1. trichromium silicide (Cr₃Si) (Pm3̄n), -1.2% biaxial strain in the (111) plane: LAK V/N 11 Å3/atom [experiment: unstrained Cr3Si (Pm-3n): volume = 11.81 Å³/atom (diffraction)]
2. CsCl-type ThBi: PBEsol+SOC V/N 29 Å3/atom
3. PbBeS₂ (P3m1): HSEsol calculated electronic band gap 0.8 eV
4. VCd₂Ge (P4/mmm): r2SCAN meta-GGA density of electronic states g(E) within roughly 0.2 eV on either side of the Fermi level 0.560 states/eV per atom, Fermi-surface average of v_F 4.941 10⁵ m/s, spin polarisation in the vicinity of the Fermi level 55.63 %, max. atomic spin moment m_s 2.458 μB
5. rhombohedral LAO: DFT (PBEsol) enthalpy of formation -3.5 eV atom⁻¹ [experiment: formation enthalpy = -3588 kJ/mol for La2Al2O6 (298 K)]
6. NaAgCl₂ (P4/mmm), +2.4% biaxial strain in the (110) plane, other dimensions held: DFT (PBEsol) softest optical mode frequency at q = 0 (negative if unstable) 47.47 cm⁻¹, ⟨ε_∞⟩ 3.899, polarization-averaged long-wavelength refractive index 1.974
7. face-centered cubic lead: DFT (PBE) second-order elastic constant C44 17.01 GPa [experiment: C44 = 14.9 GPa (single crystal)]
8. ordered Mg₂Hf₀.₅Ti₀.₅S₄ (P222₁): DFT (PBEsol) direction-averaged hole mass m_h (harmonic mean) 0.710 mₑ